## NaCl-type ScBi, uniaxially strained by +0.5% along [111]
PET-MAD-S 1.6 (machine-learned potential) results
remark: without LO-TO splitting
highest-frequency Γ mode without LO–TO splitting: 181 cm⁻¹

## cubic BaMoO3, at 5 GPa
PET-MAD-S 1.6 (machine-learned potential) results
remark: without LO-TO splitting
highest-frequency Γ mode without LO–TO splitting: 560 cm⁻¹

## rock-salt SnAs in Fm-3m
PBEsol results
remark: without LO-TO splitting
highest-frequency Γ mode without LO–TO splitting: 97 cm⁻¹

## GaP, +1.5% shear, axes [110] and [001]
PBE+D3(BJ) results
remark: without LO-TO splitting
highest-frequency Γ mode without LO–TO splitting: 362 cm⁻¹
experiment: unstrained GaP (zincblende, F-43m): highest zone-centre phonon 365 cm⁻¹ (quoted experimental phonon frequency)